Calculated properties

Task: estimate the HSE06@PBE result for CsCl (F$\bar{4}$3m, no. 216).
Answer: calculated E$_{gap}$ 5.65 eV
In the lab, CsCl (Pm-3m) shows a band gap of 8.2 eV.

Q: What does DFT (r2SCAN) give for BaCd$_2$P$_2$ (P$\bar{3}$m1, no. 164) (6 GPa)?
A: The calculated E$_{gap}$ is 1.25 eV.
As measured, BaCd2P2 (P-3m1) at ambient pressure has a band gap of 1.46 eV (powder, photoluminescence).

Task: estimate the GW (G0W0 from PBE) result for Mg$_3$PH$_3$ (Pm$\bar{3}$m, no. 221).
Answer: calculated E$_{gap}$ 3.46 eV

Q: What does HSE06@PBE give for ordered WS$_{1.25}$Se$_{0.75}$ (Cm, no. 8)?
A: The calculated E$_{gap}$ is 1.26 eV.

Q: What does hybrid DFT (HSE06) give for CdO (F$\bar{4}$3m, no. 216)?
A: The calculated E$_{gap}$ is 0.99 eV.
In the lab, CdO (rock-salt, Fm-3m) shows a band gap of 0.8 eV (298 K, indirect).

Q: What does B3LYP give for TiSiO4 (P-6m2)?
A: The calculated E$_{gap}$ is 5.68 eV.

Q: What does DFT-PBE give for α-Ti (P6$_3$/mmc, no. 194) (uniaxial [1$\bar{1}$00] strain of +1.5%, laterally clamped)?
A: The calculated E$_{gap}$ is 0.00 eV.
In experiments on unstrained Ti (P63/mmc), the band gap is 0 eV (a metal, no gap).

Task: estimate the DFT (r2SCAN) result for LaNiBN (P4/nmm, no. 129) (under biaxial strain of +3% in the (100) plane, other dimensions fixed).
Answer: calculated E$_{gap}$ 0.00 eV
In experiments on unstrained LaNiBN (P4/nmm), the band gap is 0 eV (a metal, no gap).

Task: estimate the DFT (r2SCAN) result for ordered Sn$_{1.5}$Ge$_{1.5}$N$_4$ (C2, no. 5) (uniaxially strained by +1% along [100]).
Answer: calculated E$_{gap}$ 0.97 eV

Task: estimate the revPBE+SOC result for HfSi$_4$C$_5$ (I$\bar{4}$, no. 82).
Answer: calculated E$_{gap}$ 1.78 eV

Q: What does r2SCAN+rVV10 give for PbBr$_4$ (P$\bar{4}$3m, no. 215)?
A: The calculated E$_{gap}$ is 0.65 eV.

Q: What does BLYP give for PtCo2NiB2 (Cm) (on the lattice of MnCo2NiB2)?
A: The calculated E$_{gap}$ is 0.00 eV.

Q: What does SCAN give for rock-salt CaSe (Fm-3m)?
A: The calculated E$_{gap}$ is 2.53 eV.
As measured, it has a band gap of 3.85 eV (NaCl structure, 2 K, indirect, X-Gamma).

Q: What does HSE06@PBE give for a free-standing 2D crystal of GeO?
A: The calculated E$_{gap}$ is 3.67 eV.

Q: What does DFT (LDA) give for Zr$_4$CP$_4$ (I4/mmm, no. 139) (biaxial ε$_∥$ = +1.5%, (001) plane)?
A: The calculated E$_{gap}$ is 0.00 eV.

Task: estimate the AM05 result for Sc$_5$GaN$_6$ (P$\bar{6}$m2, no. 187).
Answer: calculated E$_{gap}$ 0.92 eV

Q: What does HSE06@PBE give for InSbOF$_5$ (C2/m, no. 12)?
A: The calculated E$_{gap}$ is 1.32 eV.

Q: What does DFT-PBEsol give for CdSnSi$_2$O$_6$ (C2/c, no. 15) (biaxial ε$_∥$ = -2.4%, (001) plane)?
A: The calculated E$_{gap}$ is 3.06 eV.

Q: What does rVV10 give for hexagonal Ge2Bi2Te5 (P-3m1)?
A: The calculated E$_{gap}$ is 0.51 eV.

Task: estimate the hybrid DFT (HSE06) result for SrTiO$_3$ (R3m, no. 160).
Answer: calculated E$_{gap}$ 3.37 eV
Measurements on SrTiO3 (cubic perovskite, Pm-3m) find a band gap of 3.2 eV.

Task: estimate the DFT-PBEsol result for Sn7Si (P3m1).
Answer: calculated E$_{gap}$ 0.00 eV

Task: estimate the HSE06@PBE result for Zn₆SeSTe₄ (C222).
Answer: calculated E$_{gap}$ 1.90 eV

Task: estimate the rSCAN result for LuTaN$_2$F$_2$ (P$\bar{4}$m2, no. 115).
Answer: calculated E$_{gap}$ 2.51 eV

Task: estimate the DFT-PBE result for CaZn$_2$Cu$_3$ (Cmmm, no. 65) (uniaxially strained by -1.5% along [100]).
Answer: calculated E$_{gap}$ 0.00 eV